CO2 [P42/mnm] was studied in r2SCAN+rVV10, where its volume equals 13 Å³ per atom. As measured, CO2 (Pa-3) has a volume of 14.82 Å³/atom (150 K, diffraction).
cubic Co1 P1 S1 [P2₁3] was studied in r2SCAN+rVV10, where its volume equals 13 Å³ per atom.
orthorhombic Bi1 Pt6 Sn1 [Cmcm] was studied in DFT (PBEsol), where its volume equals 17 Å³ per atom.
orthorhombic Nd2 Os3 Si9 Sr1 [Fmm2] was studied in r2SCAN meta-GGA, where its volume equals 18 Å³ per atom.
hexagonal N16 V15 [P-6m2] was studied in r2SCAN meta-GGA, where its volume equals 8 Å³ per atom.
tetragonal Ge16 H1 In12 Pt12 [P4/mmm] (spin-restricted) was studied in r2SCAN meta-GGA, where its volume equals 19 Å³ per atom.
Within r2SCAN meta-GGA, cubic Al1 Mo2 Ti1 [Fm-3m] is found to have a volume of 15 Å³ per atom.
Li2Ba2Mg2Al2GeSiN8 [P1] was studied in r2SCAN meta-GGA, where its volume equals 12 Å³ per atom.